Relaxed structures from a DFT study of Sn on Zn's site in ZnTe (F-43m); neutral, Sn relaxed off the site, like an interstitial beside a vacancy

They can include metastable forms, forms that only their symmetry keeps from distorting, and reference structures, such as a clean host or a free molecule. Many lattices were held, and may come from another functional.

A supercell with the defect (1 Sn, 32 Te and 31 Zn atoms), relaxed in r2SCAN:
64
Lattice="0 12.228 0 -12.228 0 0 0 0 12.228" pbc="T T T"
Zn -6.122 0.009 0.009
Zn -12.22 6.109 0.011
Zn -6.156 6.072 0.006
Zn -9.251 2.977 0.101
Zn -3.1 3.145 0.074
Zn -9.083 9.129 0.075
Zn -3.132 9.096 0.108
Te -10.841 1.386 1.382
Te -4.588 1.549 1.542
Te -7.668 4.562 1.531
Te -10.681 7.642 1.543
Te -1.498 4.603 1.564
Te -4.649 7.579 1.568
Te -7.627 10.731 1.564
Te -1.629 10.604 1.756
Zn -9.254 0.095 2.981
Zn -12.133 2.976 2.978
Zn -3.106 0.073 3.148
Zn -6.13 3.071 3.072
Zn -9.16 6.1 3.074
Zn -3.048 6.109 3.082
Zn -12.158 9.129 3.145
Zn -6.119 9.181 3.08
Te -7.667 1.534 4.555
Te -1.499 1.568 4.596
Te -10.693 4.558 4.555
Te -4.584 4.595 4.593
Te -7.632 7.644 4.592
Te -1.524 7.639 4.613
Te -10.661 10.729 4.598
Te -4.591 10.703 4.615
Zn -12.222 0.007 6.109
Zn -6.159 0.003 6.076
Zn -9.157 3.068 6.102
Zn -3.047 3.076 6.115
Zn -12.224 6.07 6.072
Zn -6.104 6.124 6.128
Zn -9.151 9.18 6.113
Zn -3.044 9.183 6.136
Te -10.681 1.546 7.635
Te -4.65 1.571 7.575
Te -7.633 4.597 7.641
Te -1.524 4.618 7.634
Te -10.658 7.578 7.574
Te -7.611 10.703 7.635
Te -4.569 7.658 7.655
Te -1.508 10.723 7.659
Zn -9.086 0.071 9.131
Zn -3.135 0.102 9.101
Zn -12.156 3.143 9.129
Zn -12.127 9.096 9.096
Zn -6.12 3.078 9.184
Zn -9.154 6.11 9.185
Zn -3.043 6.132 9.188
Zn -6.096 9.183 9.187
Te -1.627 1.759 10.597
Te -10.47 10.6 10.596
Te -7.628 1.569 10.725
Te -10.661 4.601 10.726
Te -4.589 4.618 10.699
Te -7.611 7.638 10.699
Te -1.506 7.664 10.718
Te -4.566 10.721 10.719
Sn -1.009 11.22 11.224

A supercell with the defect (1 Sn, 108 Te and 107 Zn atoms), relaxed in r2SCAN:
216
Lattice="0 18.342 0 -18.342 0 0 0 0 18.342" pbc="T T T"
Zn -12.23 -0.001 0
Zn -6.118 0.004 0.005
Zn -9.172 3.06 0.006
Zn -12.241 6.099 0.011
Zn -6.136 6.141 0.006
Zn -0.001 6.112 -0.001
Zn -15.282 9.169 0.008
Zn -9.185 9.156 0.01
Zn -3.056 9.171 0.005
Zn -18.337 12.224 0.005
Zn -12.202 12.205 0.007
Zn -9.172 15.285 0.004
Zn -15.353 2.988 0.097
Zn -3.115 3.155 0.063
Zn -15.187 15.229 0.062
Zn -3.129 15.21 0.103
Te -16.943 1.4 1.4
Te -10.699 1.531 1.531
Te -4.594 1.539 1.539
Te -13.769 4.573 1.529
Te -7.643 4.592 1.533
Te -16.811 7.642 1.532
Te -10.709 7.632 1.534
Te -4.584 7.646 1.534
Te -13.75 10.698 1.534
Te -7.662 10.679 1.538
Te -1.526 10.701 1.533
Te -16.802 13.748 1.539
Te -10.697 13.758 1.534
Te -7.642 16.816 1.533
Te -1.508 4.596 1.558
Te -4.653 13.69 1.572
Te -13.746 16.836 1.558
Te -1.632 16.709 1.76
Zn -15.354 0.096 2.988
Zn -18.248 2.989 2.987
Zn -9.172 0.006 3.06
Zn -12.235 3.06 3.06
Zn -6.118 3.069 3.069
Zn -15.283 6.105 3.061
Zn -9.175 6.113 3.063
Zn -3.048 6.121 3.065
Zn -18.336 9.17 3.06
Zn -12.229 9.166 3.063
Zn -6.116 9.166 3.063
Zn -15.273 12.223 3.072
Zn -9.176 12.226 3.063
Zn -3.055 12.207 3.081
Zn -12.221 15.295 3.065
Zn -6.137 15.287 3.081
Zn -3.113 0.062 3.155
Zn -18.278 15.228 3.154
Te -13.769 1.529 4.572
Te -7.644 1.533 4.592
Te -1.507 1.559 4.595
Te -16.814 4.572 4.572
Te -10.701 4.587 4.587
Te -4.581 4.592 4.591
Te -13.756 7.64 4.587
Te -7.644 7.641 4.589
Te -1.524 7.649 4.594
Te -16.81 10.698 4.593
Te -10.701 10.697 4.589
Te -4.591 10.689 4.6
Te -1.531 13.725 4.623
Te -13.75 13.762 4.592
Te -7.653 13.75 4.6
Te -16.783 16.836 4.595
Te -10.693 16.818 4.594
Te -4.618 16.811 4.624
Zn -12.244 0.01 6.099
Zn -6.137 0.006 6.143
Zn 0 0 6.112
Zn -15.281 3.06 6.105
Zn -9.174 3.062 6.114
Zn -3.048 3.065 6.121
Zn -18.332 6.099 6.098
Zn -12.227 6.114 6.115
Zn -6.115 6.114 6.116
Zn -15.28 9.167 6.114
Zn -9.171 9.171 6.117
Zn -3.056 9.167 6.123
Zn -18.335 12.208 6.143
Zn -12.227 12.228 6.115
Zn -6.115 12.226 6.122
Zn -15.276 15.295 6.12
Zn -9.174 15.286 6.122
Zn -3.057 15.285 6.127
Te -16.81 1.532 7.642
Te -10.711 1.534 7.631
Te -4.584 1.534 7.645
Te -13.755 4.587 7.64
Te -7.644 4.589 7.642
Te -1.524 4.594 7.648
Te -16.808 7.631 7.63
Te -10.698 7.643 7.643
Te -4.588 7.644 7.645
Te -13.752 10.697 7.641
Te -7.643 10.699 7.647
Te -16.807 13.759 7.646
Te -10.697 13.754 7.644
Te -4.587 13.755 7.649
Te -13.748 16.819 7.649
Te -1.526 16.816 7.646
Te -1.531 10.692 7.657
Te -7.651 16.811 7.658
Zn -15.282 0.007 9.17
Zn -9.189 0.009 9.156
Zn -3.056 0.004 9.171
Zn -18.336 3.061 9.17
Zn -12.228 3.062 9.167
Zn -6.115 3.061 9.167
Zn -15.28 6.114 9.167
Zn -9.171 6.116 9.171
Zn -3.055 6.122 9.168
Zn -18.333 9.155 9.154
Zn -12.225 9.171 9.171
Zn -6.113 9.173 9.174
Zn -15.279 12.226 9.166
Zn -9.169 12.229 9.174
Zn -3.057 12.229 9.176
Zn -18.338 15.286 9.171
Zn -12.22 15.287 9.168
Zn -6.112 15.284 9.176
Te -13.75 1.534 10.698
Te -7.663 1.538 10.678
Te -1.526 1.534 10.7
Te -16.809 4.593 10.698
Te -10.701 4.589 10.697
Te -4.59 4.599 10.689
Te -13.753 7.641 10.697
Te -7.643 7.647 10.699
Te -1.53 7.658 10.691
Te -16.804 10.679 10.678
Te -10.695 10.699 10.699
Te -4.585 10.704 10.703
Te -13.742 13.751 10.688
Te -7.638 13.757 10.704
Te -1.526 13.76 10.701
Te -16.809 16.817 10.699
Te -10.685 16.811 10.692
Te -4.583 16.816 10.702
Zn -18.337 0.006 12.224
Zn -12.201 0.007 12.206
Zn -15.272 3.071 12.224
Zn -9.176 3.062 12.226
Zn -3.053 3.081 12.207
Zn -18.333 6.143 12.207
Zn -12.227 6.115 12.228
Zn -6.115 6.121 12.227
Zn -15.279 9.167 12.226
Zn -9.169 9.173 12.229
Zn -3.057 9.176 12.23
Zn -12.221 12.227 12.227
Zn -6.11 12.232 12.232
Zn -0.003 12.193 12.191
Zn -15.261 15.289 12.205
Zn -9.167 15.285 12.23
Zn -3.053 15.289 12.231
Zn -6.151 18.338 12.192
Te -16.803 1.54 13.749
Te -4.653 1.573 13.688
Te -7.653 4.6 13.75
Te -1.53 4.626 13.724
Te -16.769 13.689 13.687
Te -13.719 16.813 13.724
Te -10.696 1.535 13.758
Te -13.75 4.592 13.761
Te -16.806 7.647 13.759
Te -10.698 7.645 13.753
Te -4.587 7.649 13.754
Te -13.742 10.689 13.75
Te -7.638 10.704 13.756
Te -1.526 10.703 13.759
Te -10.694 13.755 13.755
Te -4.579 13.763 13.763
Te -7.64 16.815 13.76
Te -1.517 16.827 13.768
Zn -15.19 0.063 15.232
Zn -3.134 0.102 15.211
Zn -18.28 3.155 15.229
Zn -18.241 15.21 15.207
Zn -9.172 0.004 15.286
Zn -12.222 3.065 15.295
Zn -6.137 3.079 15.287
Zn -15.277 6.121 15.296
Zn -9.175 6.122 15.286
Zn -3.057 6.126 15.285
Zn -18.339 9.171 15.286
Zn -12.221 9.168 15.287
Zn -6.112 9.175 15.285
Zn -15.264 12.204 15.287
Zn -9.167 12.23 15.285
Zn -3.053 12.231 15.289
Zn -12.218 15.286 15.285
Zn -6.111 15.288 15.29
Te -1.638 1.763 16.706
Te -16.581 16.704 16.706
Te -7.642 1.533 16.816
Te -13.746 1.559 16.836
Te -16.783 4.595 16.836
Te -10.693 4.594 16.818
Te -4.618 4.624 16.81
Te -13.748 7.649 16.819
Te -1.527 7.648 16.815
Te -7.651 7.657 16.811
Te -16.809 10.7 16.816
Te -10.685 10.691 16.811
Te -4.582 10.702 16.815
Te -13.719 13.723 16.81
Te -7.64 13.759 16.815
Te -1.516 13.769 16.824
Te -10.695 16.815 16.815
Te -4.573 16.825 16.825
Sn -1.003 17.34 17.337
Zn -6.15 12.191 18.338

A supercell with the defect (1 Sn, 32 Te and 31 Zn atoms), relaxed in HSE06 with r2SCAN's correction to the forces for the k-mesh:
64
Lattice="0 12.2754 0 -12.2754 0 0 0 0 12.2754" pbc="T T T"
Zn -6.147 0.009 0.007
Zn -12.266 6.131 0.008
Zn -6.18 6.097 0.004
Zn -9.289 2.987 0.106
Zn -3.109 3.151 0.075
Zn -3.151 9.127 0.12
Zn -9.125 9.166 0.075
Te -10.885 1.391 1.389
Te -4.61 1.555 1.548
Te -7.696 4.58 1.536
Te -10.722 7.668 1.549
Te -1.502 4.617 1.569
Te -4.671 7.605 1.58
Te -7.659 10.773 1.569
Te -1.63 10.648 1.746
Zn -9.292 0.097 2.992
Zn -12.175 2.987 2.992
Zn -6.153 3.085 3.086
Zn -9.191 6.123 3.085
Zn -3.055 6.131 3.092
Zn -6.145 9.222 3.093
Zn -3.114 0.073 3.151
Zn -12.207 9.164 3.151
Te -7.697 1.54 4.573
Te -1.506 1.572 4.613
Te -10.734 4.579 4.574
Te -4.601 4.615 4.612
Te -7.659 7.674 4.611
Te -1.531 7.671 4.63
Te -4.605 10.747 4.631
Te -10.705 10.769 4.614
Zn -12.271 0.005 6.132
Zn -6.183 0.002 6.098
Zn -9.191 3.082 6.125
Zn -3.056 3.09 6.135
Zn 0.001 6.093 6.096
Zn -9.185 9.218 6.134
Zn -6.124 6.151 6.154
Zn -3.053 9.223 6.162
Te -4.672 1.582 7.602
Te -10.694 7.603 7.601
Te -10.723 1.553 7.661
Te -7.66 4.615 7.67
Te -1.531 4.634 7.668
Te -4.585 7.691 7.688
Te -7.643 10.745 7.668
Te -1.511 10.765 7.7
Zn -3.152 0.113 9.129
Zn -12.162 9.125 9.127
Zn -9.128 0.071 9.165
Zn -12.205 3.149 9.166
Zn -6.145 3.09 9.225
Zn -9.185 6.13 9.223
Zn -3.051 6.162 9.228
Zn -6.115 9.223 9.226
Te -1.63 1.749 10.642
Te -10.526 10.646 10.642
Te -4.604 4.635 10.742
Te -7.642 7.672 10.741
Te -7.662 1.573 10.767
Te -10.703 4.615 10.767
Te -1.509 7.704 10.764
Te -4.573 10.766 10.764
Sn -1.024 11.251 11.254

A supercell with the defect (1 Sn, 32 Te and 31 Zn atoms), relaxed in PBEsol with r2SCAN's correction to the forces for the k-mesh:
64
Lattice="0 12.1413 0 -12.1413 0 0 0 0 12.1413" pbc="T T T"
Zn -6.08 0.006 0.01
Zn -6.121 6.02 0.004
Zn -12.135 6.062 0.01
Zn -9.198 2.943 0.107
Zn -3.08 3.12 0.079
Zn -3.107 9.035 0.124
Zn -9.021 9.061 0.079
Te -10.799 1.342 1.338
Te -4.56 1.536 1.532
Te -7.621 4.52 1.52
Te -10.605 7.581 1.532
Te -1.484 4.566 1.558
Te -4.624 7.518 1.557
Te -7.575 10.657 1.558
Te -1.607 10.535 1.746
Zn -9.198 0.103 2.947
Zn -12.038 2.943 2.947
Zn -3.08 0.075 3.124
Zn -6.085 3.049 3.053
Zn -9.092 6.057 3.053
Zn -3.025 6.068 3.058
Zn -12.066 9.061 3.124
Zn -6.073 9.117 3.058
Te -7.621 1.524 4.516
Te -10.618 4.52 4.516
Te -1.484 1.561 4.563
Te -4.55 4.565 4.561
Te -7.576 7.591 4.561
Te -1.514 7.589 4.581
Te -4.553 10.627 4.581
Te -10.58 10.657 4.563
Zn -6.121 0.001 6.024
Zn 0.001 6.02 6.024
Zn -12.135 0.006 6.066
Zn -9.092 3.049 6.06
Zn -3.025 3.055 6.072
Zn -6.058 6.083 6.087
Zn -9.087 9.117 6.072
Zn -3.017 9.124 6.1
Te -4.624 1.56 7.514
Te -10.581 7.518 7.514
Te -10.605 1.536 7.578
Te -7.576 4.565 7.587
Te -1.514 4.585 7.585
Te -4.534 7.607 7.603
Te -7.557 10.627 7.585
Te -1.491 10.651 7.618
Zn -3.107 0.12 9.038
Zn -12.021 9.035 9.038
Zn -9.021 0.075 9.065
Zn -12.066 3.12 9.065
Zn -6.073 3.055 9.12
Zn -9.087 6.068 9.12
Zn -3.017 6.096 9.128
Zn -6.046 9.124 9.128
Te -1.607 1.749 10.531
Te -10.392 10.535 10.531
Te -4.553 4.585 10.623
Te -7.557 7.589 10.623
Te -1.491 7.622 10.647
Te -4.519 10.651 10.647
Te -7.575 1.561 10.654
Te -10.58 4.566 10.654
Sn -1.035 11.106 11.11
